DFT results

TiCr5 (C2/m), -1.6% equibiaxial strain in (010)
functional: MACE-MPA-0 (machine-learned potential)
remark: without LO-TO splitting
highest phonon wavenumber at q = 0 (without LO–TO splitting): 301 cm⁻¹

Nb2Ru (P-3m1), under 6 GPa
functional: r²SCAN
remark: without LO-TO splitting
highest phonon wavenumber at q = 0 (without LO–TO splitting): 257 cm⁻¹

ZrNbMn2 (P4/mmm)
functional: PBEsol
remark: without LO-TO splitting
highest phonon wavenumber at q = 0 (without LO–TO splitting): 273 cm⁻¹

Sb2AsS2 (C2/m), under 2 GPa
functional: r2SCAN+D3(BJ)
remark: without LO-TO splitting
highest phonon wavenumber at q = 0 (without LO–TO splitting): 333 cm⁻¹

WTi2ZrC4 (R3m)
functional: PBEsol
remark: without LO-TO splitting
highest phonon wavenumber at q = 0 (without LO–TO splitting): 713 cm⁻¹

rutile-type zirconia (P4_2/mnm), under 6 GPa
functional: PBEsol
remark: without LO-TO splitting
highest phonon wavenumber at q = 0 (without LO–TO splitting): 800 cm⁻¹
experiment: ZrO2 (monoclinic, P21/c) at ambient pressure: highest zone-centre phonon = 753 cm⁻¹ (powder, Raman spectroscopy)

LaPd2Cd (R-3m)
functional: PBEsol
remark: without LO-TO splitting
highest phonon wavenumber at q = 0 (without LO–TO splitting): 181 cm⁻¹

Cs3TaO2S2 (Imm2), under 1 GPa
functional: r²SCAN
remark: without LO-TO splitting
highest phonon wavenumber at q = 0 (without LO–TO splitting): 855 cm⁻¹

cadmium diarsenide (I4_122), -3% equibiaxial strain in (110)
functional: PET-OMat-S (machine-learned potential)
remark: without LO-TO splitting
highest phonon wavenumber at q = 0 (without LO–TO splitting): 247 cm⁻¹

PbZnSeTe (R3m)
functional: PBEsol
remark: without LO-TO splitting
highest phonon wavenumber at q = 0 (without LO–TO splitting): 197 cm⁻¹

MgWS4 (C2/c)
functional: r2SCAN+rVV10
remark: without LO-TO splitting
highest phonon wavenumber at q = 0 (without LO–TO splitting): 485 cm⁻¹

WCuNi2 (I-4m2)
functional: EAM (force field)
remark: doubtful: it relaxed to a cell whose proportions differ from the given one's by over 8%; without LO-TO splitting
highest phonon wavenumber at q = 0 (without LO–TO splitting): 299 cm⁻¹

BaMnGe (P4/nmm), -2% biaxial strain in the (100) plane
functional: PET-OMat-S (machine-learned potential)
remark: without LO-TO splitting
highest phonon wavenumber at q = 0 (without LO–TO splitting): 249 cm⁻¹

InAlO3 (R32)
functional: r²SCAN
remark: without LO-TO splitting
highest phonon wavenumber at q = 0 (without LO–TO splitting): 693 cm⁻¹

α-germanium selenide (Pnma), -1% axial strain in the [010] direction
functional: LDA
remark: without LO-TO splitting
highest phonon wavenumber at q = 0 (without LO–TO splitting): 220 cm⁻¹
experiment: unstrained GeSe (gamma, hexagonal layered, P63mc): highest zone-centre phonon = 269 cm⁻¹ (Raman spectroscopy)

Ti2NbWN2 (P4mm)
functional: PET-MAD-S 1.6 (machine-learned potential)
remark: without LO-TO splitting
highest phonon wavenumber at q = 0 (without LO–TO splitting): 545 cm⁻¹

chalcopyrite zinc silicon phosphide
functional: PBEsol
remark: without LO-TO splitting
highest phonon wavenumber at q = 0 (without LO–TO splitting): 483 cm⁻¹
experiment: highest zone-centre phonon = 494 cm⁻¹ (optical phonon spectroscopy)

Ti3Zn2Ga (Cmmm)
functional: MACE-MPA-0 (machine-learned potential)
remark: without LO-TO splitting
highest phonon wavenumber at q = 0 (without LO–TO splitting): 245 cm⁻¹

HfZr3Pt8 (Immm)
functional: PBEsol
remark: without LO-TO splitting
highest phonon wavenumber at q = 0 (without LO–TO splitting): 195 cm⁻¹

PbCdSnTe3 (P3m1)
functional: PBEsol
remark: without LO-TO splitting
highest phonon wavenumber at q = 0 (without LO–TO splitting): 129 cm⁻¹

NaLiCdO2 (C2/m), (001) in-plane biaxial strain of +2.25%, no out-of-plane cell relaxation
functional: PBEsol
remark: without LO-TO splitting
highest phonon wavenumber at q = 0 (without LO–TO splitting): 528 cm⁻¹

NiCuGa (Amm2)
functional: r²SCAN
remark: without LO-TO splitting
highest phonon wavenumber at q = 0 (without LO–TO splitting): 323 cm⁻¹

Ir2ZnAl (P4/mmm)
functional: r²SCAN
remark: without LO-TO splitting
highest phonon wavenumber at q = 0 (without LO–TO splitting): 372 cm⁻¹

Pb3SnO6 (R-3), +1% axial strain in the [11-20] direction
functional: r²SCAN
remark: without LO-TO splitting
highest phonon wavenumber at q = 0 (without LO–TO splitting): 663 cm⁻¹

33R-silicon carbide
functional: PBEsol
remark: without LO-TO splitting
highest phonon wavenumber at q = 0 (without LO–TO splitting): 944 cm⁻¹
experiment: SiC (3C (zinc blende), F-43m): highest zone-centre phonon = 797.5 cm⁻¹ (292 K, FTIR reflectance)

Zn2SbBr (P-4m2)
functional: PET-OMAD-S (machine-learned potential)
remark: without LO-TO splitting
highest phonon wavenumber at q = 0 (without LO–TO splitting): 248 cm⁻¹

LiZrIrNi (F-43m)
functional: HSE06
remark: without LO-TO splitting
highest phonon wavenumber at q = 0 (without LO–TO splitting): 412 cm⁻¹

Ti2TaN3 (I4/mmm)
functional: PBEsol
remark: without LO-TO splitting
highest phonon wavenumber at q = 0 (without LO–TO splitting): 626 cm⁻¹

Co8N (Fm-3m), [001]–[110] shear strain: +3%
functional: r²SCAN
remark: without LO-TO splitting
highest phonon wavenumber at q = 0 (without LO–TO splitting): 518 cm⁻¹

Sc2MoB6 (P6/mmm)
functional: PBEsol
remark: without LO-TO splitting
highest phonon wavenumber at q = 0 (without LO–TO splitting): 867 cm⁻¹

Ca2LaGaN (P4/mmm)
functional: PBEsol
remark: without LO-TO splitting
highest phonon wavenumber at q = 0 (without LO–TO splitting): 306 cm⁻¹

vanadium disulfide (P6_3mc)
functional: rVV10
remark: not the ground state; doubtful; without LO-TO splitting
highest phonon wavenumber at q = 0 (without LO–TO splitting): 422 cm⁻¹
experiment: VS2 (P-3m1): highest zone-centre phonon = 390 cm⁻¹ (powder, 5 K, far-infrared absorption in a CsI pellet)